Compound & Space group & Case & experiment & Functional & V/N [A^3/atom] \\
\hline
Fe$_3$InO$_6$ & R3 & - & - & PET-OMat-S (machine-learned potential) & 11.2 \\
CsCl-type TiRu & - & - & volume 14.47 Å³/atom (diffraction) & optB86b-vdW & 14.3 \\
Sn₃SSeTe & I4mm, No. 107 & - & - & CHGNet 0.3.0 (machine-learned potential) & 29.1 \\
FeCoNi$_2$ & Pmm2 & - & - & MEAM (force field) & 11.3 \\
CaCuAlSb$_2$ & P3m1 & (0001) in-plane biaxial strain of +1.5% & - & vdW-DF-C09 & 26.0 \\
Ca$_2$SbBr & P$\bar{6}$m2 & - & - & DFT (PBE) & 38.7 \\
Mg$_3$ScAg$_4$ & Im$\bar{3}$m & - & - & PET-MAD-S 1.6 (machine-learned potential) & 18.7 \\
ordered Ge$_{0.5}$Si$_{2.5}$N$_4$ & Pm & - & - & DFT (PBEsol) & 10.8 \\
CaLaAlO$_4$ & I4mm & - & - & DFT (PBE) & 12.3 \\
In$_7$Te$_{10}$ & R32 & (11$\bar{2}$0) in-plane biaxial strain of +1.2% & unstrained In7Te10 (R32): volume 35.52 Å³/atom (diffraction) & DFT (PBEsol) & 35.9 \\
BaSrZr2O6 & Amm2 & +1.2% biaxial strain in the (001) plane & - & DFT (PBEsol) & 14.6 \\
ordered Cd$_{0.25}$Zn$_{0.75}$O & R3m & - & - & r2SCAN meta-GGA & 12.8 \\